Computed values

DFT-PBEsol gives Sr<sub>2</sub>Mg<sub>2</sub>ZnHg<sub>3</sub>Si<sub>4</sub> in P1 a density of 6.521 g/cm³, a ⟨d<sub>NN</sub>⟩ of 2.672 angstrom, a length of lattice vector a of 8.727 angstrom, a b of 8.751 angstrom and a c-axis length of 8.811 angstrom.
DFT-r2SCAN predicts that Lu4Sb3Se in Pmm2 has a density of 8.647 g/cm³, a ⟨d<sub>NN</sub>⟩ of 3.003 angstrom, a length of lattice vector a of 4.234 angstrom, a b of 7.078 angstrom, a c-axis length of 7.331 angstrom and a ⟨d<sub>NN</sub>⟩ (Lu site, 6-fold coordination) of 3.017 angstrom.
DFT-PBEsol predicts that Na3NbS2Se2 in Cmm2 has a density of 1.872 g/cm³, a ⟨d<sub>NN</sub>⟩ of 2.509 angstrom, a length of lattice vector a of 9.622 angstrom, a b of 10.13 angstrom, a c-axis length of 6.987 angstrom and a ⟨d<sub>NN</sub>⟩ (Na site, 4-fold coordination) of 2.873 angstrom.
r²SCAN+rVV10 gives copper(II) chloride in P2<sub>1</sub>/c a density of 3.624 g/cm³, a ⟨d<sub>NN</sub>⟩ of 2.291 angstrom, a length of lattice vector a of 5.628 angstrom, a b of 3.669 angstrom, a c-axis length of 5.981 angstrom and a lattice angle β of the conventional cell of 94.07 degrees. As measured, CuCl2 (tolbachite, C2/m) has a density of 3.42 g/cm³ (X-ray).
DFT-PBEsol gives UCoP<sub>2</sub> in I4/mmm a density of 9.918 g/cm³, a ⟨d<sub>NN</sub>⟩ of 2.462 angstrom, a length of lattice vector a of 3.724 angstrom, a c-axis length of 17.33 angstrom and a ⟨d<sub>NN</sub>⟩ (Co site, 8-fold coordination) of 2.439 angstrom.
DFT-PBEsol predicts that Ta<sub>2</sub>Mn<sub>2</sub>Cr<sub>3</sub>Ru in Pmmm (remark: doubtful) has a density of 11.38 g/cm³, a ⟨d<sub>NN</sub>⟩ of 2.557 angstrom, a length of lattice vector a of 3.025 angstrom, a b of 4.196 angstrom, a c-axis length of 8.383 angstrom and a ⟨d<sub>NN</sub>⟩ (Ta site, 14-fold coordination) of 2.757 angstrom.
DFT-PBEsol gives UCo<sub>2</sub> in Fd-3m a density of 14.94 g/cm³, a ⟨d<sub>NN</sub>⟩ of 2.548 angstrom, a length of lattice vector a of 6.815 angstrom and an average Co-site bond length (first coordination sphere) of 2.588 angstrom. In experiments on UCo2 (Fd-3m), the density is 13.83 g/cm³ (C15) and a = 6.992 Å (experimental value quoted from earlier work).
DFT-r2SCAN predicts that GaAl2B2Sb5 in R3m (R3m order with 10% unlike pairs) has a density of 5.052 g/cm³, a ⟨d<sub>NN</sub>⟩ of 2.453 angstrom, a length of lattice vector a of 4.104 angstrom and a c-axis length of 102.0 angstrom.
r²SCAN+rVV10 gives Ti<sub>3</sub>HfSSe<sub>7</sub> in Cm a density of 5.572 g/cm³, a ⟨d<sub>NN</sub>⟩ of 2.536 angstrom, a length of lattice vector a of 25.07 angstrom, a b of 3.586 angstrom, a c-axis length of 6.202 angstrom and a lattice angle β of the conventional cell of 104.2 degrees.
DFT-r2SCAN gives Rh<sub>10</sub>HfGe<sub>5</sub> in Pm a density of 11.36 g/cm³, a ⟨d<sub>NN</sub>⟩ of 2.472 angstrom, a length of lattice vector a of 5.488 angstrom, a b of 4.016 angstrom, a c-axis length of 10.44 angstrom and a lattice angle β of the conventional cell of 93.55 degrees.
DFT-PBEsol predicts that Pt<sub>2</sub>Fe<sub>5</sub>Pd in Imm2 has a density of 12.38 g/cm³, a ⟨d<sub>NN</sub>⟩ of 2.587 angstrom, a length of lattice vector a of 2.653 angstrom, a b of 17.09 angstrom, a c-axis length of 4.591 angstrom and a ⟨d<sub>NN</sub>⟩ (Pt site, 12-fold coordination) of 2.659 angstrom.
DFT-r2SCAN gives tin in P4<sub>3</sub>2<sub>1</sub>2 a density of 6.324 g/cm³, a ⟨d<sub>NN</sub>⟩ of 2.873 angstrom, a length of lattice vector a of 6.834 angstrom, a c-axis length of 8.009 angstrom and a ⟨d<sub>NN</sub>⟩ (Sn site, 4-fold coordination) of 2.883 angstrom. Experimentally, Sn (white tin, I41/amd) has a density of 7.3 g/cm³ (293 K).
r²SCAN+rVV10 predicts that Ga2Se3 in Pnma has a density of 4.837 g/cm³, a ⟨d<sub>NN</sub>⟩ of 2.398 angstrom, a length of lattice vector a of 13.69 angstrom, a b of 3.689 angstrom, a c-axis length of 10.23 angstrom and an average Ga-site bond length (first coordination sphere) of 2.495 angstrom.
DFT-r2SCAN predicts that Mo<sub>4</sub>NiGaC<sub>2</sub> in P-6m2 has a density of 8.622 g/cm³, a ⟨d<sub>NN</sub>⟩ of 2.253 angstrom, a length of lattice vector a of 3.068 angstrom, a c-axis length of 12.66 angstrom and a ⟨d<sub>NN</sub>⟩ (Mo site, 3-fold coordination) of 2.107 angstrom.
rVV10 gives C4I4S3 in P-1 a density of 3.746 g/cm³, a ⟨d<sub>NN</sub>⟩ of 1.823 angstrom, a length of lattice vector a of 7.897 angstrom, a b of 8.584 angstrom, a c-axis length of 9.434 angstrom and an average I-site bond length (first coordination sphere) of 2.317 angstrom.
r²SCAN+rVV10 gives carbon diselenide in Pa-3 (4 GPa) a density of 4.048 g/cm³, a ⟨d<sub>NN</sub>⟩ of 1.687 angstrom and a shortest distance between carbon and a neighbouring atom of 1.687 angstrom.
DFT-r2SCAN predicts that Pd<sub>2</sub>Ga in C2/m has a density of 10.63 g/cm³, a ⟨d<sub>NN</sub>⟩ of 2.568 angstrom, a length of lattice vector a of 8.384 angstrom, a b of 3.882 angstrom, a c-axis length of 5.486 angstrom and a lattice angle β of the conventional cell of 98.81 degrees.
DFT-r2SCAN predicts that Nb<sub>6</sub>MoCo<sub>5</sub> in Immm has a density of 8.754 g/cm³, a ⟨d<sub>NN</sub>⟩ of 2.672 angstrom, a length of lattice vector a of 4.400 angstrom, a b of 6.202 angstrom, a c-axis length of 13.18 angstrom and a ⟨d<sub>NN</sub>⟩ (Nb site, 14-fold coordination) of 2.869 angstrom.
DFT-r2SCAN gives GeHf<sub>6</sub>C<sub>6</sub>Sn in R3m a density of 9.299 g/cm³, a ⟨d<sub>NN</sub>⟩ of 2.183 angstrom, a length of lattice vector a of 3.520 angstrom, a c-axis length of 66.60 angstrom and an average Hf-site bond length (first coordination sphere) of 2.158 angstrom.
DFT-r2SCAN predicts that InGaNAs in Pmm2 has a density of 6.087 g/cm³, a ⟨d<sub>NN</sub>⟩ of 2.248 angstrom, a length of lattice vector a of 3.764 angstrom, a b of 3.822 angstrom, a c-axis length of 15.56 angstrom and a ⟨d<sub>NN</sub>⟩ (N site, 4-fold coordination) of 2.147 angstrom.
DFT-PBEsol predicts that NaGaP in C2/m has a density of 3.239 g/cm³, a ⟨d<sub>NN</sub>⟩ of 2.567 angstrom, a length of lattice vector a of 9.551 angstrom, a b of 3.847 angstrom, a c-axis length of 7.013 angstrom and a lattice angle β of the conventional cell of 100.1 degrees.
DFT-r2SCAN gives Rb2CaMn2Te4 in C2/m a density of 4.351 g/cm³, a ⟨d<sub>NN</sub>⟩ of 2.984 angstrom, a length of lattice vector a of 17.06 angstrom, a b of 4.518 angstrom, a c-axis length of 8.734 angstrom and a lattice angle β of the conventional cell of 109.5 degrees.
DFT-r2SCAN gives hafnium monoxide in I4<sub>1</sub>md a density of 13.61 g/cm³, a ⟨d<sub>NN</sub>⟩ of 2.286 angstrom, a length of lattice vector a of 3.020 angstrom, a c-axis length of 10.40 angstrom and a ⟨d<sub>NN</sub>⟩ (O site, 6-fold coordination) of 2.304 angstrom.
r²SCAN+rVV10 predicts that Sn<sub>3</sub>Mo<sub>2</sub>SSe<sub>9</sub> in P3m1 has a density of 6.043 g/cm³, a ⟨d<sub>NN</sub>⟩ of 2.627 angstrom, a length of lattice vector a of 3.652 angstrom, a c-axis length of 30.70 angstrom and a ⟨d<sub>NN</sub>⟩ (Mo site, 6-fold coordination) of 2.595 angstrom.
DFT-r2SCAN gives VCo<sub>5</sub>Ga<sub>6</sub> in Immm a density of 8.726 g/cm³, a ⟨d<sub>NN</sub>⟩ of 2.472 angstrom, a length of lattice vector a of 4.073 angstrom, a b of 5.845 angstrom, a c-axis length of 12.21 angstrom and a ⟨d<sub>NN</sub>⟩ (V site, 8-fold coordination) of 2.570 angstrom.
DFT-r2SCAN gives HfSn<sub>3</sub>O<sub>8</sub> in P2 a density of 7.652 g/cm³, a ⟨d<sub>NN</sub>⟩ of 2.035 angstrom, a length of lattice vector a of 4.794 angstrom, a b of 5.735 angstrom, a c-axis length of 5.230 angstrom and a lattice angle β of the conventional cell of 90.64 degrees.
DFT-r2SCAN gives ZrSi5Ge6 in C222 a density of 4.073 g/cm³, a ⟨d<sub>NN</sub>⟩ of 2.430 angstrom, a length of lattice vector a of 5.614 angstrom, a b of 17.15 angstrom, a c-axis length of 5.652 angstrom and a ⟨d<sub>NN</sub>⟩ (Zr site, 4-fold coordination) of 2.626 angstrom.
DFT-PBEsol gives TlPrS<sub>2</sub> in R-3m a density of 6.415 g/cm³, a ⟨d<sub>NN</sub>⟩ of 2.897 angstrom, a length of lattice vector a of 4.088 angstrom, a c-axis length of 21.97 angstrom and a ⟨d<sub>NN</sub>⟩ (Tl site, 6-fold coordination) of 3.201 angstrom.
r²SCAN+rVV10 gives WTiTe<sub>4</sub> in Cmm2 a density of 7.617 g/cm³, a ⟨d<sub>NN</sub>⟩ of 2.740 angstrom, a length of lattice vector a of 3.630 angstrom, a b of 14.10 angstrom, a c-axis length of 6.321 angstrom and a ⟨d<sub>NN</sub>⟩ (Ti site, 6-fold coordination) of 2.778 angstrom.
r²SCAN+rVV10 predicts that GaCl2 in Cm has a density of 2.832 g/cm³, a ⟨d<sub>NN</sub>⟩ of 2.337 angstrom, a length of lattice vector a of 7.768 angstrom, a b of 9.213 angstrom, a c-axis length of 6.025 angstrom and a lattice angle β of the conventional cell of 130.1 degrees. In experiments on GaCl2 (orthorhombic, Pnna), the density is 2.74 g/cm³ (298 K).
DFT-r2SCAN gives SnSb<sub>3</sub> in Pmm2 a density of 6.551 g/cm³, a length of lattice vector a of 4.325 angstrom, a b of 6.052 angstrom, a c-axis length of 4.687 angstrom and a shortest distance between tin and a neighbouring atom of 2.925 angstrom.
DFT-PBEsol gives FeAl in Pm-3m (+2% uniaxial strain along [110]) a density of 5.908 g/cm³, a ⟨d<sub>NN</sub>⟩ of 2.458 angstrom, a min. Al–1NN distance of 2.458 angstrom, a longest Al bond length in the first coordination shell of 2.488 angstrom and an average lateral strain of -0.461 %. Experiment gives unstrained FeAl (B2, Pm-3m) a density of 5.5 g/cm³.